At the r2SCAN+D3(BJ)-ATM level, wurtzite zinc(II) oxide [P6₃mc, #186] (-2% uniaxial strain along [1-100]) shows a cell volume per atom of 12 Å³/atom. In the lab, unstrained ZnO (P63mc) shows a volume of 11.90 Å³/atom (298 K, diffraction).
According to MACE-MPA-0 (machine-learned potential), Ge₅Sn [P3m1, #156] has a cell volume per atom of 25 Å³/atom.
According to Stillinger-Weber (force field), Cd₈S₃Te₅ [P3m1, #156] (+2% uniaxial strain along [0001]) has a cell volume per atom of 31 Å³/atom.
According to PET-OMAD-S (machine-learned potential), wurtzite aluminium phosphide [P6₃mc, #186] has a cell volume per atom of 20 Å³/atom.
According to DFT-PBEsol, Ti₂CaBaO₆ [Fm-3m, #225] has a cell volume per atom of 12 Å³/atom.
According to DFT-r2SCAN, MgLa2GeO6 [P4/mmm] has a cell volume per atom of 12 Å³/atom.
At the PET-OMat-S (machine-learned potential) level, AlGaO3 [R-3] shows a cell volume per atom of 9 Å³/atom.
At the DFT-PBE level, MgZnSe2 [R-3m] (at 1.5 GPa) shows a cell volume per atom of 20 Å³/atom.
At the DFT-r2SCAN level, In2TeS [Ima2] shows a cell volume per atom of 30 Å³/atom.
According to PET-MAD-S 1.6 (machine-learned potential), CdHgZn2S4 [P3m1] has a cell volume per atom of 23 Å³/atom.
According to SevenNet-0 (machine-learned potential), In₂SbAs [P-4m2, #115] has a cell volume per atom of 33 Å³/atom.
At the MACE-MPA-0 (machine-learned potential) level, V₃Sb₂ [R-3m, #166] (+1% biaxial strain in the (0001) plane) shows a cell volume per atom of 18 Å³/atom.
According to PET-OMat-S (machine-learned potential), Mn₂CaBaO₆ [Fm-3m, #225] (remark: not the ground state) has a cell volume per atom of 12 Å³/atom.
At the PET-OMAD-S+D3(BJ) (machine-learned potential) level, B₆AlSb₇ [Cm, #8] (-2.4% uniaxial strain along [100]) shows a cell volume per atom of 18 Å³/atom.
At the DFT-PBE level, NbLaBa₂O₆ [Fm-3m, #225] shows a cell volume per atom of 17 Å³/atom. Experiment gives NbLaBa2O6 (C2/m) a volume of 15.61 Å³/atom (300 K, diffraction).
According to MACE-MPA-0 (machine-learned potential), Ga2AlNAs2 [P3m1] has a cell volume per atom of 19 Å³/atom.
At the SevenNet-0 (machine-learned potential) level, Ag2ZnSnS4 [I-4] shows a cell volume per atom of 24 Å³/atom.
At the PET-MAD-S 1.6 (machine-learned potential) level, Ir₂Co₃Cr₃ [P-6m2, #187] shows a cell volume per atom of 12 Å³/atom.
According to AM05, sodium peroxide (NaO) [P4/mmm, #123] has a cell volume per atom of 11 Å³/atom. In experiments on NaO (P-62m), the volume is 12.40 Å³/atom (diffraction).
At the MACE-MPA-0 (machine-learned potential) level, BaHfGe [P4/nmm] shows a cell volume per atom of 35 Å³/atom.
According to PET-OMAD-S (machine-learned potential), W₆Ti [Fmmm, #69] has a cell volume per atom of 16 Å³/atom.
At the DFT-PBEsol level, rock-salt rubidium chloride shows a cell volume per atom of 35 Å³/atom. In the lab, RbCl (Fm-3m) shows a volume of 35.63 Å³/atom (diffraction).
At the DFT-PBEsol level, Al₅P₂As₂Sb [Imm2, #44] shows a cell volume per atom of 23 Å³/atom.
At the DFT-PBEsol level, Sn₄PbS₅ [I4/mmm, #139] (-1% uniaxial strain along [110]) shows a cell volume per atom of 24 Å³/atom.
At the DFT-PBE level, NbTi₂Ge₆ [C222, #21] shows a cell volume per atom of 16 Å³/atom.
According to DFT (LDA), MoWSe₄ [P-6m2, #187] has a cell volume per atom of 19 Å³/atom.
At the non-SCC DFTB (tight binding) level, silicon dioxide (SiO₂) [C2, #5] (+1% biaxial strain in the (001) plane) shows a cell volume per atom of 16 Å³/atom. When unstrained SiO2 (P3221) is measured, the volume is 12.56 Å³/atom (298 K, diffraction).
According to MACE-MPA-0 (machine-learned potential), WTiZrN₃ [P3m1, #156] has a cell volume per atom of 11 Å³/atom.
At the DFT-PBEsol level, Al₄FeHgSe₈ [F-43m, #216] (+2.25% biaxial strain in the (001) plane) shows a cell volume per atom of 22 Å³/atom.
According to GFN1-xTB (tight binding), CoNiSi4 [P4/mmm] (+2% biaxial strain in the (001) plane) has a cell volume per atom of 14 Å³/atom.
According to EAM (force field), Al₂Ni [P2₁/m, #11] has a cell volume per atom of 13 Å³/atom.
At the DFT (LDA) level, NiAs-type MnSe [P63/mmc] shows a cell volume per atom of 17 Å³/atom. Experiment gives MnSe (P63mc) a volume of 24.70 Å³/atom (diffraction).